formula  symmetry  system  experimental value  method  remark  result
orthorhombic Ag2SO4  Fddd  (010) surface, 14.2 Å film  -  SCAN  -  electron affinity 4.81 eV
alpha-PbO2-type titanium dioxide(100) slab  -  4.5 Å film  bulk TiO2 (anatase, I41/amd): smallest direct gap 3.98 eV (experiment quoted from earlier work)  DFT-LDA  -  calculated smallest direct gap 3.050 eV
TaWC(11-20) slab  #156  4.6 Å film  -  GGA-PBE  -  work function 3.80 eV
CsCl-type MnHg  Pm-3m  -  a = 3.315 Å (diffraction)  GGA-PBE  -  lattice constant a 3.302 Å
trigonal Te  P3121  I substituting for Te, under +1.2% of biaxial strain in the (0001) plane, 1 in 27  -  PBE+D3(BJ)  -  lattice constant a 4.367 Å; lattice constant c 6.014 Å; mean distance from the doped site to its 2 nearest neighbours 3.101 Å; change in volume per atom 1.153 %
In$_{3}$Ga$_{2}$P$_{5}$  #44  -  -  PET-MAD-S 1.6 (machine-learned potential)  -  volume 23.4 Å³ per atom
B$_{6}$N$_{3}$As$_{2}$P  #8  -  -  GGA-PBEsol  doubtful: the cell and its end members may not have kept one structure  energy of mixing from B2NP and B2NAs in the Cm structure -9.499 meV/atom
Sn$_{2}$S$_{2}$SeTe  #156  neutral tin-site vacancy (next to 3 Se and 3 Te), under -0.75% of biaxial strain in the (0001) plane (on the ordered crystal's own axes), 24-atom cell, from the pure elements  -  MACE-MPA-0 (machine-learned potential)  doubtful: it includes the strain energy of another functional's geometry  formation energy 2.14 eV
InGaMgO$_{4}$  #160  nitrogen substituting for oxygen (next to 3 In and 1 Mg), 6.25% N  -  GGA-PBEsol  -  lattice constant a 3.342 Å; lattice constant c 25.47 Å; mean distance from the doped site to its 4 nearest neighbours 2.161 Å; change in volume per atom 0.811 %
Ta$_{3}$Nb$_{2}$VN$_{6}$  #143  -  -  revTPSS  doubtful: it includes the strain energy of another functional's geometry  energy of mixing from TaVN2 and TaNbN2 in the P-6 structure 9.153 meV/atom
In5P3Sb2  I-4m2  (100) surface, 6.5 Å film  -  GGA-PBEsol  -  electron affinity 4.63 eV
Cd$_{2}$Zn$_{3}$S$_{4}$Se(11-20) slab  #160  4.0 Å film  -  GGA-PBE  -  electron affinity 3.63 eV
ReAg$_{2}$Cl$_{6}$  #148  two-dimensional structure, 2 layers  -  rev-vdW-DF2  -  cleavage energy 0.28 J/m²
Mg$_{2}$CdZn$_{3}$Se$_{6}$  #156  neutral magnesium-site vacancy (site 1 of 2), 36-atom cell, from the pure elements  -  GGA-PBEsol  -  formation energy 4.83 eV
VMn  #221  -  -  GGA-PBE  -  density of states within about 0.4 eV of the Fermi level 0.524 states/eV per atom
HfAl3  C2/m  neutral Hf vacancy, 32-atom cell, Hf-rich  -  PET-OMAD-S (machine-learned potential)  -  formation energy 2.15 eV
Ti2GeSi3  C2  (100) surface, 8.5 Å film  -  vdW-DF-C09  -  density of states within about 0.2 eV of the Fermi level 0.479 states/eV per atom
ScPdSb  #44  gold substituting for palladium, under +0.75% of biaxial strain in the (110) plane (on the ordered crystal's own axes), 1 in 8  -  mBJ  doubtful  net spin moment of the cell 0.259 μB; largest spin moment on one atom 0.014 μB
Cu$_{2}$Bi$_{2}$Al$_{2}$S$_{3}$Cl$_{8}$  #176  two-dimensional structure, 2 layers  -  vdW-DF-C09  -  ionization energy 6.40 eV
hexagonal gallium phosphide(11-20) slab  -  3.8 Å film  GaP (P63mc): band gap 2.19 eV (nanostructure, film, 10 K, photoluminescence excitation)  HSE06@PBE  -  calculated band gap 2.74 eV
potassium hexafluorobromate(11-20) slab  #148  3.8 Å film  -  MACE-MPA-0+D3(BJ) (machine-learned potential)  -  surface energy 0.21 J/m²
Janus PtSSe  P3m1  sheet, 3 layers  -  DFT-LDA  doubtful  density of states within about 0.2 eV of the Fermi level 0.171 states/eV per atom
Sn2GeSi5C4  Pm  -  -  GGA-PBE  -  formation energy 0.61 eV per atom
monoclinic sodium hydroxide(010) slab  -  8.4 Å film  -  GGA-PBEsol  -  calculated smallest direct gap 2.742 eV
In$_{2}$PAs  #8  selenium substituting for phosphorus, under -1.5% of biaxial strain in the (10-10) plane ({211} on the underlying cubic axes), 11.1% Se  -  GGA-PBEsol  -  lattice constant a 7.506 Å; lattice constant b 4.167 Å; lattice constant c 7.279 Å; mean distance from the doped site to its 4 nearest neighbours 2.723 Å; change in volume per atom 1.339 %
ZrSnSe$_{4}$  #10  -  -  PBE+D3(BJ)  -  volume 25.2 Å³ per atom
RuVF6Cl2  Fm-3m  Ta substituting for Ru, 1 in 4  -  GGA-PBE  doubtful: the cells may be in different spin or electronic states, so their differences needn't come from the stated change  density of states within about 0.4 eV of the Fermi level 1.146 states/eV per atom; net spin moment of the cell 4.246 μB
TiNb2MoN4  P3m1  neutral Nb-on-Mo antisite, 32-atom cell, from the pure elements  -  r2SCAN meta-GGA  -  formation energy -1.81 eV
Hf$_{2}$Zr$_{3}$C$_{2}$N$_{3}$(010) slab  #71  4.6 Å film  -  GGA-PBEsol  -  density of states within about 0.2 eV of the Fermi level 0.334 states/eV per atom
HfZr$_{5}$Si$_{2}$O$_{16}$  #119  -  -  MACE-MPA-0+D3(BJ) (machine-learned potential)  -  volume 10.8 Å³ per atom
copper gallium telluride(11-20) slab  #166  8.1 Å film  -  r2SCAN meta-GGA  doubtful: it includes the strain energy of another functional's geometry  surface energy 0.36 J/m²
TaNiAl$_{2}$(100) slab  #119  3.8 Å film  -  revPBE  doubtful  density of states within about 0.2 eV of the Fermi level 0.467 states/eV per atom